Simulation summary

GGA-PBEsol run on hcp Li(0001) slab (P63/mmc), 10.0 Å slab finished: surface energy = 0.5 J/m²
DFT-LDA run on PbFCl (P63/mmc) finished: calculated band gap = 3.3 eV [observed: PbFCl (P4/nmm): optical gap = 4.59 eV (single crystal, transmission edge)]
r2SCAN meta-GGA run on TiCrSb2(11-20) slab (P-3m1), 8.1 Å slab (remark: doubtful: it includes the strain energy of another functional's geometry) finished: surface energy = 1.2 J/m²
GGA-PBE run on zinc-blende GaAs(110) slab, 12.2 Å slab finished: mean distance to the nearest neighbour = 2.474 Å, distance between the film's outermost nuclei = 10.66 Å, shortest distance between two atoms = 2.457 Å
GGA-PBEsol run on B2 AlPt finished: density of states within about 0.2 eV of the Fermi level = 0.335 states/eV per atom
r2SCAN meta-GGA run on monoclinic HfO2 (P21/c), (010) surface, 5.2 Å film finished: mean distance to the nearest neighbour = 1.962 Å, distance between the film's outermost nuclei = 4.116 Å, shortest distance between two atoms = 1.914 Å
GGA-PBE run on BaMnGe (P4/nmm) (remark: doubtful: this method may have relaxed the cell to another structure than the given one) finished: net magnetic moment = 0.8 μB per atom
optB88-vdW run on ordered CdTe0.75Se0.25 (P-43m) finished: shear modulus (Hill average) = 12.62 GPa, Young's modulus (Hill average) = 34.20 GPa, highest zone-centre vibration of the computed cell = 156.0 cm⁻¹, energy of mixing from CdTe and CdSe in the F-43m structure = 9.000 meV/atom, Poisson's ratio (Hill average) = 0.355, longitudinal speed of sound in a polycrystal = 3.215 km/s
GGA-PBE run on CsBa (Pm-3m) finished: bulk modulus = 9 GPa
RPBE run on ordered AlAs0.75P0.25 (P-43m) finished: mean electronic relative permittivity = 9.033, long-wavelength refractive index (mean over directions) = 3.005, birefringence (extraordinary less ordinary index) = 0.000
MACE-MPA-0 (machine-learned potential) run on Li2ScBiS4 (C2/m) finished: volume = 20 Å³ per atom
PBE+D3(BJ) run on SnGe5 (Imm2), (010) surface, 12.4 Å film, hydrogen-capped (remark: doubtful: it includes the strain energy of another functional's geometry) finished: surface energy relative to the bulk and H2 molecules = 0.520 J/m²
PBEsol+D3 run on rutile GeO2 (P42/mnm), As substituting for O, 1 in 16 finished: net spin moment of the cell = 1 μB, largest spin moment on one atom = 0.570 μB
GFN1-xTB (tight binding) run on Ge7Si5 (R3) finished: calculated widest gap near the Fermi level = 0.212 eV, calculated gap between filled and empty levels = 0.212 eV
DFT-LDA run on ScGa(110) slab (Pm-3m), 4.7 Å slab (remark: doubtful: it includes the strain energy of another functional's geometry) finished: surface energy = 1.5 J/m²
GGA-PBEsol run on zinc-blende SiGe (F-43m) finished: volume = 21 Å³ per atom